Calculated properties

According to r2SCAN, MgCd6ZnS8 (P-42m) (at 2 GPa) has a computed smallest direct gap of 2.005 eV.

At the N12-SX level, trigonal Pt2SnS2Se4 (P-3m1) shows a computed smallest direct gap of 1.523 eV.

According to HSE06+D3, orthorhombic CO2 (Pbcn) has a computed smallest direct gap of 8.334 eV and a harmonic average of the effective mass of holes over crystal directions of 3.485 m0.

At the HSE06 level, monoclinic TiSiO4 (P2_1) (on the lattice of SiGeO4) shows a computed smallest direct gap of 5.516 eV.

At the rVV10 level, triclinic C52H46Se4 (P-1) shows a computed smallest direct gap of 1.735 eV.

According to HSE06+D3(BJ), C4H10N12O8 (C2/c) (at 1.5 GPa) has a computed smallest direct gap of 4.518 eV and a harmonic average of the effective mass of holes over crystal directions of 1.969 m0.

At the rSCAN level, LiAlZr2O6 (Pmm2) shows a computed smallest direct gap of 2.867 eV.

At the mBJ level, tetragonal NbYO4 (I4_1/a) (+2% biaxial strain in the (001) plane) shows a computed smallest direct gap of 4.689 eV. In the lab, unstrained NbYO4 (monoclinic fergusonite, C2/c) shows a band gap of 4.55 eV (powder, UV-vis diffuse reflectance).

At the GFN1-xTB (tight binding) level, ramsdellite TiO2 (Pnma) shows a computed smallest direct gap of 2.035 eV. When TiO2 (anatase, I41/amd) is measured, the smallest direct gap is 3.98 eV (experiment quoted from earlier work).

At the r2SCAN level, orthorhombic ordered Ga0.5Al0.5N (Pmm2) shows a computed smallest direct gap of 3.252 eV.

At the HSE06+D3 level, triclinic C22H12S4 (P-1) (at 3 GPa) shows a computed smallest direct gap of 2.192 eV.

At the HSE06 level, Ga2SiO5 (Pnma) (at 6 GPa) shows a computed smallest direct gap of 5.806 eV.

At the HSE06 level, ilmenite-type NbLiO3 shows a computed smallest direct gap of 5.618 eV. Experiment gives NbLiO3 (R3c) a smallest direct gap of 4.12 eV (optical absorption).

At the PBEsol level, tetragonal ScCa2SbO6 (P4/mmm) shows a computed smallest direct gap of 1.574 eV.

At the HSE06 level, rhombohedral Zn3HgBe3Se7 (R3m) shows a computed smallest direct gap of 1.823 eV.

At the evGW0@r2SCAN level, monoclinic Ba2SiO2S2 (P2_1/m) shows a computed smallest direct gap of 5.221 eV.

According to GW (G0W0 from HSE06), monoclinic SnBa2Se2S2 (P2_1/m) has a computed smallest direct gap of 3.455 eV.

At the SCAN0 level, monoclinic C4H10F4GeS2 (P2_1/c) shows a computed smallest direct gap of 7.001 eV.

At the HSE06 level, Mg2Zn2TeS3 (Cm) shows a computed smallest direct gap of 2.513 eV.

At the PBEsol0 level, monoclinic Nb2CaO6 (C2/m) shows a computed smallest direct gap of 5.973 eV.

At the DD-r2SCANH level, rhombohedral CS2 (R-3c) (at 1 GPa) shows a computed smallest direct gap of 5.181 eV and a median photon energy hν for optical transitions of 6.777 eV.

According to LMBJ, orthorhombic InScY2N4 (Cmmm) has a computed smallest direct gap of 1.839 eV.

At the PBE0 level, tetragonal PbZnCdSe4 (I-4) (on the lattice of CdZnSnSe4) shows a computed smallest direct gap of 1.699 eV.

According to PBEsol, tetragonal SnAlAuSe4 (I-4) has a computed smallest direct gap of 0.431 eV.

According to r2SCAN+D3(BJ), monoclinic C3HClTe3 (P2_1/c) (at 2 GPa) has a computed smallest direct gap of 1.121 eV.

At the HSE06 level, rhombohedral ULi6O6 (R-3m) (+3% biaxial strain in the (0001) plane) shows a computed smallest direct gap of 4.034 eV.

At the LAK level, Ba2Pb4HfO8 (I4/mmm) (at 3 GPa) shows a computed smallest direct gap of 1.221 eV.

According to LDA, trigonal ZnPb3SeTe3 (P3m1) has a computed smallest direct gap of 0.927 eV.

At the HSE12s level, monoclinic NbCuO3 (P2_1/c) (+1% biaxial strain in the (001) plane) shows a computed smallest direct gap of 2.229 eV and a median photon energy hν for optical transitions of 6.288 eV. In experiments on unstrained NbCuO3 (C2/m), the smallest direct gap is 2.09 eV (powder, diffuse reflectance).

According to HSE06, tetragonal FeSbO4 (I4_1md) (spins alternating (001) planes) has a computed smallest direct gap of 2.965 eV and a max. atomic spin moment ms of 4.223 μB.

According to DD-r2SCANH, orthorhombic BiLi9Sb2 (Immm) (+0.75% biaxial strain in the (001) plane) has a computed smallest direct gap of 1.580 eV.

At the HSE06 level, trigonal AcLi2NaP2 (P-3m1) shows a computed smallest direct gap of 1.847 eV and a median photon energy hν for optical transitions of 4.844 eV.